When KMnF4 in P4/mmm is calculated with DFT-HSE06, the V/N is 16.0 A^3/atom. Experiment gives KMnF4 (P21/c) a volume of 14.23 Å³/atom (diffraction). When double perovskite strontium aluminum tantalate in Fm-3m is calculated with r2SCAN with the gap of HSE06, with independent particles, the largest principal static electronic refractive index n(0) is 1.98 and the Wemple–DiDomenico oscillator energy is 9.9 eV. We ran strained cells' levels (r2SCAN, without spin-orbit coupling) on La₃InTe₆ in Cmc2₁ and found that its conduction-band deformation potential is 1.4 eV. When Mg₂TaN₃ in Cmc2₁ is calculated with DFT-HSE06, the calculated band-gap energy is 4.17 eV. When two-layer pseudowollastonite (calcium metasilicate) is calculated with DFT-HSE06, the calculated direct band gap is 6.57 eV, the D_calc is 2.90 g/cm^3 and the decomposition energy ΔEd (compound minus competing phases) is 20 meV/atom. Experiment gives it a density of 2.898 g/cm³ (pseudowollastonite, 298 K). We ran r2SCAN+U on FeVMoO7 in P-1 and found that its phonon mean free path at 50% cumulative lattice thermal conductivity at 300 K (BTE, r2SCAN+U) is 1.8 nm and its relative weight of four-phonon processes in the scattering of heat-conducting phonons at 300 K (r2SCAN+U Boltzmann transport) is 36.0 %. When Sb8Te9 in R-3m is calculated with r2SCAN+D4, the ΔHf is -0.11 eV atom⁻¹. We ran r2SCANh on sodium zinc orthosilicate (Na₂ZnSiO₄) in Pc (remark: without LO-TO splitting) and found that its maximum zone-center phonon frequency (no LO-TO splitting) is 972 cm-1. We ran DFT-r2SCAN on the Hf₃GaO(130) surface in Cmcm and found that its electron work function is 3.96 eV. We ran r2SCAN+U on CeMnTeO₆ in P-31c and found that its shear modulus G is 55 GPa and its modulus of elasticity in tension is 147 GPa. We ran a photodiode's simulation (drift-diffusion, with HSE06's gap and AMSET on r2SCAN's bands) on wurtz-stannite AgCd₂GaS₄ (wavelength: 502, thickness: 500, diameter: 20, bias: 1.2, gap: HSE06, bands: semilocal) and found that its photodiode f_3dB is 16.24 GHz, its quantum efficiency η at λ = 502 nm is 82 %, its efficiency-bandwidth product is 13.24 GHz and its saturation photocurrent density is 4197.3 A/cm². We ran the RPA on the spins' coupling (on r2SCAN+U's orbitals) on PbMn₂O₆ in P-31m and found that its RPA energy difference ΔE = E(AFM) − E(FM) is -9 meV per magnetic atom. We ran DFT-r2SCAN on the Sc₃IrZn₂(01-12) surface in P-3m1 and found that its electron work function is 3.86 eV. When the Fe₃Ir₈(31-2) surface in C2/m is calculated with DFT-r2SCAN, the surface energy γ is 2.34 J m⁻². When Ta₂Ni₃Ga in P6₃/mmc is calculated with DFT-r2SCAN, the maximum atomic magnetic moment μ_max is 0.46 μ_B, the μ0M is 0.37 T, the abs(P(EF)) is 57 % and the lowest energy among non-FM spin configurations, referenced to FM is 11 meV per magnetic atom. We ran strained cells' levels (r2SCAN, without spin-orbit coupling) on copper magnesium tin sulfide (Cu₂MgSnS₄) in I-42m and found that its conduction-band deformation potential is 4.3 eV. We ran DFT-r2SCAN on LaRuSi3 in I4mm and found that its spread of the SC gap Δ(k) over the FS (r2SCAN, incl. any SOC correction) is 45 %, its clean-limit London penetration depth (r2SCAN, with any spin-orbit correction) is 56 nm, its ξ0 (clean limit, r2SCAN + any SOC correction) is 485 nm, its λep⟨(ħω)²⟩ in r²SCAN, including any correction for spin–orbit coupling is 301 meV² and its logarithmic average phonon frequency ω_log in r2SCAN, including any spin-orbit correction is 21.1 meV. When Na3Cu3P2 in R-3m is calculated with Boltzmann equation in r2SCAN, the coherence fraction κC/(κP + κC) at 300 K from r2SCAN BTE calculations is 14.66 %, the lattice thermal conductivity anisotropy κ_max/κ_min at 300 K (r2SCAN) is 1.27, the lattice thermal conductivity along the least conductive direction at 300 K (r2SCAN) is 1.23 W/m·K, the mode-averaged phonon linewidth normalized by frequency at 300 K with the r2SCAN meta-GGA is 4.2 % and the r2SCAN BTE lattice thermal conductivity at 300 K, averaged over x, y and z is 1.44 W/m·K. When Sr₂HoNbO₆ in I4/m is calculated with DFT-r2SCAN, the ΔHf is -3.40 eV atom⁻¹. When TaAu₃ in P4/mmm is calculated with G₀W₀@r2SCAN, the inelastic lifetime τ of 2 eV electrons in the G0W0 approximation is 6.2 fs, the G0W0 electron inelastic mean free path at 2 eV is 3.7 nm, the G0W0 electron inelastic mean free path at 5 eV is 1.4 nm, the hot-hole lifetime at 2 eV (G0W0) is 8.1 fs and the hole IMFP at 2 eV (G0W0) is 4.5 nm. When La₄Ir₃Ge in Pmm2 is calculated with DFT-r2SCAN, the ΔHf is -0.80 eV atom⁻¹. We ran DFT-HSE06 on Pr₆MoO₁₂ in R-3 (remark: 4f levels left out) and found that its calculated direct band gap is 3.51 eV and its calculated band gap with SOC is 3.45 eV. We ran DFT-r2SCAN on BiCu₃S₄ in Pmn2₁ and found that its ΔHf is -0.29 eV atom⁻¹. We ran DFT-r2SCAN on strontium metaborate (SrB₂O₄) in Pbcn and found that its V/N is 12.3 A^3/atom. Measurements on it find a volume of 12.26 Å³/atom (293 K, diffraction).